Calculated properties

wurtzite InP (P63mc) | revPBE0 | theoretical maximum gap around the Fermi energy 2.343 eV | theoretical gap between the highest occupied and lowest unoccupied levels 2.343 eV; vs measured: InP (P63mc): band gap 1.42 eV (nanostructure, 300 K, photoluminescence)
PtRbCsC₂ (P3m1, trigonal), neutral native C interstitial (Cᵢ), 30 atoms per supercell | r2SCAN+rVV10 (remark: doubtful) | theoretical maximum gap around the Fermi energy 0.686 eV | theoretical gap between the highest occupied and lowest unoccupied levels 0.686 eV
β-HgS, Mn substituting for Hg (MnHg), substituted fraction x = 1/16 | LC-ωPBE | theoretical maximum gap around the Fermi energy 5.066 eV | theoretical gap between the highest occupied and lowest unoccupied levels 5.066 eV | total spin magnetic moment of the cell 5 μB | maximum local spin moment 4.462 μB; vs measured: HgS (F-43m): optical gap 0.54 eV (film, absorption edge from transmission and reflection)
matlockite-type BaFI, H substituting for F (HF), substituted fraction x = 1/8 | DFT-PBEsol | theoretical maximum gap around the Fermi energy 3.617 eV | theoretical gap between the highest occupied and lowest unoccupied levels 3.617 eV